Q: What does r2SCAN give for Ag₂GaBSSe₃ (space group P1) (+1% biaxial strain parallel to (001))?
A: The lowest Γ-point phonon frequency excluding acoustic modes (imaginary reported as negative) is 31.74 cm⁻¹, the mean electronic dielectric constant ε∞ is 7.615 and the mean long-wavelength refractive index is 2.760.

Task: estimate the HSE06 result for TaV₃Ga₄ (space group Cm).
Answer: near-Fermi-level density of states (DOS, window half-width ≈ 0.4 eV) 0.352 states/eV per atom

Task: estimate the LDA+SOC result for Cu3PS4 (space group P-43m) (remark: doubtful: it includes the strain energy of another functional's geometry).
Answer: ΔHf -0.36 eV/atom

Q: What does BEEF-vdW give for L10 manganese aluminum (under uniaxial strain of +1% in the [100] direction)?
A: The total magnetic moment per atom is 1.17 μ_B/atom.

Q: What does r2SCAN give for CdLaLuSiO₆ (space group R3)?
A: The low-frequency dielectric constant is 18.5.

Q: What does HSE06 give for Zr₂Pd₄HgAu (space group Cmmm)?
A: The vL (polycrystal) is 4.570 km/s, the vt (polycrystal) is 2.343 km/s and the θD from the mean sound velocity is 304.0 K.

Task: estimate the OFR2 result for LaAuSn (space group P6₃mc) (-2% biaxial strain parallel to (0001)).
Answer: V/N 25.2 Å³ per atom

Task: estimate the r2SCAN result for TaCrSiC₃ (space group P3m1).
Answer: lowest Γ-point phonon frequency excluding acoustic modes (imaginary reported as negative) 95.70 cm⁻¹

Q: What does PBEsol give for SrPbSn₂O₆ (space group R3) (under uniaxial strain of -0.8% in the [0001] direction)?
A: The calculated Eg (direct) is 2.607 eV.

Q: What does LDA give for Ti₂NAs (space group P6₃/mmc)?
A: The ΔHf is -1.59 eV/atom.

Q: What does PET-MAD-S 1.6+D3(BJ) (machine-learned potential) give for In₃Ga₅Se₅S₃ (space group P3m1) (pressurized to 4 GPa)?
A: The lowest Γ-point phonon frequency excluding acoustic modes (imaginary reported as negative) is 18.89 cm⁻¹.

Task: estimate the r²SCAN-L result for LiAlSn₂O₆ (space group R3).
Answer: conduction-band effective mass 0.34 m₀

Q: What does SevenNet-0 (machine-learned potential) give for Hg₄ZnS₅ (space group I4̄m2) (using the Cd₄ZnS₅ cell parameters) (remark: without LO-TO splitting)?
A: The ω_max(Γ) is 273 cm⁻¹.

Q: What does HISS give for NbWCN (space group Amm2)?
A: The V/N is 10.4 Å³ per atom.

Q: What does r2SCAN give for YNi₂Si₂ (space group I4/mmm) (-2% biaxial strain parallel to (110))?
A: The V/N is 14.5 Å³ per atom.
In experiments on unstrained YNi2Si2 (I4/mmm), the volume is 14.97 Å³/atom (diffraction).

Task: estimate the PBEsol result for MgLaNi₂As₂ (space group P3̄m1).
Answer: V/N 16.9 Å³ per atom

Q: What does r2SCAN give for AgZn₂GaSe₄ (space group I4̄2m)?
A: The V/N is 23.8 Å³ per atom.

Task: estimate the PBEsol result for zinc-blende mercury(II) telluride (+1.2% biaxial strain parallel to (001)).
Answer: lowest Γ-point phonon frequency excluding acoustic modes (imaginary reported as negative) 106.3 cm⁻¹, orientation-averaged phonon thermal conductivity at 300 K 2.518 W/mK, κL (⊥ c, 300 K) 2.535 W/mK, phonon thermal conductivity along the c-axis at 300 K 2.482 W/mK and average lattice thermal conductivity of the isotopically pure crystal at 300 K 2.529 W/mK
Experimentally, HgTe (F-43m) has a thermal conductivity of 2 W/(m K) (298 K, undoped). Experimentally, unstrained HgTe (sphalerite, F-43m) has a thermal conductivity of 2 W/(m K) (300 K).

Q: What does MACE-MPA-0 (machine-learned potential) give for Cd₂Zn₃Te₅ (space group I4̄m2)?
A: The V/N is 32.5 Å³ per atom.

Task: estimate the MACE-MPA-0 (machine-learned potential) result for Mg₂V₄CN (space group P3̄m1).
Answer: lowest Γ-point phonon frequency excluding acoustic modes (imaginary reported as negative) 58.94 cm⁻¹

Task: estimate the LDA result for Cd₃SeC₃ (space group P6̄m2) (using the Ca₃SeC₃ cell parameters).
Answer: near-Fermi-level density of states (DOS, window half-width ≈ 0.2 eV) 0.417 states/eV per atom

Q: What does PBEsol+D3(BJ) give for phosphorus(III) fluoride (PF₃) (space group Ama2) (pressurized to 2 GPa)?
A: The lowest Γ-point phonon frequency excluding acoustic modes (imaginary reported as negative) is 92.98 cm⁻¹.

Q: What does HSE06 give for EuAuGe (space group P-6m2)?
A: The DOS spin polarization near EF is 6.43 % and the highest spin magnetic moment among all atomic sites is 6.947 Bohr magnetons.

Q: What does AM05 give for Pt₉Al₂Ga (space group P3̄m1)?
A: The ΔHf is -0.62 eV/atom.